According to GGA-PBEsol, MnNiPd (C2/m, No. 12) (at p = 7.5 GPa) has an electronic density of states near the Fermi level (within about 0.2 eV) of 1.041 states/eV per atom, an electron spin polarization in an energy window around E<sub>F</sub> of 13.84 % and a largest single-site spin moment (m<sub>max</sub>) of 3.370 μ_B. At the HSE level, Ag<sub>3</sub>RhSr<sub>4</sub> (R-3m, No. 166) (lattice parameters set to Ca<sub>4</sub>RhAg<sub>3</sub> values) shows an electronic density of states near the Fermi level (within about 0.2 eV) of 0.448 states/eV per atom, a G<sub>Hill</sub> of 22.62 GPa, a polycrystalline Young's modulus (Hill) of 60.56 GPa, an elastic constant C<sub>11</sub> of 95.92 GPa, an elastic constant C<sub>12</sub> of 51.12 GPa and an elastic constant C<sub>13</sub> of 42.33 GPa. At the LDA+SOC level, cobalt metastannate (R-3, No. 148) (under uniaxial strain of -3% in the [0001] direction) shows an electronic density of states near the Fermi level (within about 0.2 eV) of 0.887 states/eV per atom, a largest single-site spin moment (m<sub>max</sub>) of 2.539 μ_B and a maximum absolute m<sub>orb</sub> over all atomic sites of 0.215 μ_B. At the TASK level, Al<sub>5</sub>CoTi<sub>2</sub> (P4/mmm, No. 123) (remark: doubtful: the run may have ended in a false, metastable or unconverged electronic or spin state) shows an electronic density of states near the Fermi level (within about 0.2 eV) of 0.444 states/eV per atom, an electron spin polarization in an energy window around E<sub>F</sub> of -33.24 % and a largest single-site spin moment (m<sub>max</sub>) of 1.384 μ_B. At the WC level, Nb5Pb (Cmmm) (+1.2% shear strain between [001] and [100]) shows an electronic density of states near the Fermi level (within about 0.2 eV) of 0.873 states/eV per atom. At the MS-PBEl level, ZrCr2SiC4 (P3m1) shows an electronic density of states near the Fermi level (within about 0.2 eV) of 0.468 states/eV per atom. According to HSE, FeO<sub>2</sub>Pd (R-3m, No. 166) (lattice parameters set to PdCoO<sub>2</sub> values) (remark: doubtful: the run may have ended in a false, metastable or unconverged electronic or spin state) has an electronic density of states near the Fermi level (within about 0.2 eV) of 0.067 states/eV per atom, an electron spin polarization in an energy window around E<sub>F</sub> of -17.32 % and a largest single-site spin moment (m<sub>max</sub>) of 1.049 μ_B. At the r2SCAN+SOC level, CGaTi<sub>2</sub> (R3m, No. 160) (under uniaxial strain of -1% in the [1-100] direction) shows an electronic density of states near the Fermi level (within about 0.2 eV) of 0.294 states/eV per atom and a mean Fermi velocity ⟨v<sub>F</sub>⟩ of 4.725 10⁵ m/s. At the r²SCAN level, Co<sub>2</sub>IrNb (Amm2, No. 38) (under uniaxial strain of +2% in the [010] direction) shows an electronic density of states near the Fermi level (within about 0.2 eV) of 0.766 states/eV per atom, an energy relative to the unstrained structure of 5.611 meV per atom and a σ (uniaxial, tension positive) of 6.929 GPa. According to DFT-LDA, V3S2Te4 (P3m1) has an electronic density of states near the Fermi level (within about 0.2 eV) of 1.045 states/eV per atom, an electron spin polarization in an energy window around E<sub>F</sub> of -5.81 % and a largest single-site spin moment (m<sub>max</sub>) of 0.515 μ_B. According to revTPSS, 4H-silver ([0001] axis strained by -3%, remaining dimensions unchanged) has an electronic density of states near the Fermi level (within about 0.2 eV) of 0.266 states/eV per atom and a mean Fermi velocity ⟨v<sub>F</sub>⟩ of 13.63 10⁵ m/s. At the r²SCAN level, Ir3Co (I4/mmm) shows an electronic density of states near the Fermi level (within about 0.2 eV) of 0.749 states/eV per atom, a mean Fermi velocity ⟨v<sub>F</sub>⟩ of 4.845 10⁵ m/s, an electron spin polarization in an energy window around E<sub>F</sub> of -16.30 % and a largest single-site spin moment (m<sub>max</sub>) of 2.065 μ_B. At the BLYP level, face-centered cubic nickel shows an electronic density of states near the Fermi level (within about 0.2 eV) of 1.679 states/eV per atom, a mean Fermi velocity ⟨v<sub>F</sub>⟩ of 2.779 10⁵ m/s, an electron spin polarization in an energy window around E<sub>F</sub> of -80.43 % and a largest single-site spin moment (m<sub>max</sub>) of 0.620 μ_B. Experimentally, Ni (Fm-3m) has an ordered moment of 0.6 μB (for Ni, reduced to saturation at 0 K). At the HISS level, TaCo2 (Fd-3m) (+1.5% biaxial strain in the (001) plane, other dimensions held) shows an electronic density of states near the Fermi level (within about 0.2 eV) of 0.472 states/eV per atom, an electron spin polarization in an energy window around E<sub>F</sub> of 8.32 % and a largest single-site spin moment (m<sub>max</sub>) of 2.063 μ_B. At the DFT-LDA level, O<sub>2</sub>Y<sub>3</sub> (R-3m, No. 166) (remark: doubtful: the average over energy may be far from the value at the Fermi level itself, and can even change the other way) shows an electronic density of states near the Fermi level (within about 0.2 eV) of 0.884 states/eV per atom. According to OFR2, ScTiFe2C (P4/mmm) has an electronic density of states near the Fermi level (within about 0.2 eV) of 1.154 states/eV per atom. According to r²SCAN, Ta8Li (I4/mmm) has an electronic density of states near the Fermi level (within about 0.2 eV) of 1.006 states/eV per atom. According to OFR2, LaNiO2 (P4/mmm) (at 10 GPa) has an electronic density of states near the Fermi level (within about 0.2 eV) of 0.259 states/eV per atom, a mean Fermi velocity ⟨v<sub>F</sub>⟩ of 4.407 10⁵ m/s, an electron spin polarization in an energy window around E<sub>F</sub> of -14.52 % and a largest single-site spin moment (m<sub>max</sub>) of 0.619 μ_B. According to r²SCAN, HfZrN2 (R-3m) has an electronic density of states near the Fermi level (within about 0.2 eV) of 0.307 states/eV per atom, a mean Fermi velocity ⟨v<sub>F</sub>⟩ of 8.367 10⁵ m/s and a relative total energy (P-6m2 phase taken as zero) of -45.33 meV per atom. At the MS2 level, BCFeSc (P4/nmm, No. 129) shows an electronic density of states near the Fermi level (within about 0.2 eV) of 0.351 states/eV per atom, an electron spin polarization in an energy window around E<sub>F</sub> of -32.61 % and a largest single-site spin moment (m<sub>max</sub>) of 1.804 μ_B. At the optB88-vdW level, 2H-niobium diselenide (P6<sub>3</sub>/mmc, No. 194) (under uniaxial strain of +1.5% in the [1-100] direction) shows an electronic density of states near the Fermi level (within about 0.2 eV) of 1.004 states/eV per atom, an energy relative to the unstrained structure of 1.796 meV per atom and a σ (uniaxial, tension positive) of 1.720 GPa. According to GGA-PBEsol, Al<sub>5</sub>Pt<sub>2</sub>Ti (I4/mmm, No. 139) has an electronic density of states near the Fermi level (within about 0.2 eV) of 0.307 states/eV per atom, a G<sub>Hill</sub> of 74.04 GPa, a polycrystalline Young's modulus (Hill) of 187.9 GPa, an elastic constant C<sub>11</sub> of 220.2 GPa, an elastic constant C<sub>12</sub> of 75.71 GPa and an elastic constant C<sub>13</sub> of 98.37 GPa. According to r²SCAN, Ba<sub>2</sub>CuF<sub>2</sub>O<sub>2</sub> (I4/mmm, No. 139) has an electronic density of states near the Fermi level (within about 0.2 eV) of 0.106 states/eV per atom. At the GGA-PBEsol level, AlGe<sub>3</sub>Ni<sub>4</sub>Y<sub>2</sub> (P-4m2, No. 115) ([100] axis strained by +3%, remaining dimensions unchanged) shows an electronic density of states near the Fermi level (within about 0.2 eV) of 0.617 states/eV per atom, an energy relative to the unstrained structure of 8.890 meV per atom and a σ (uniaxial, tension positive) of 5.939 GPa.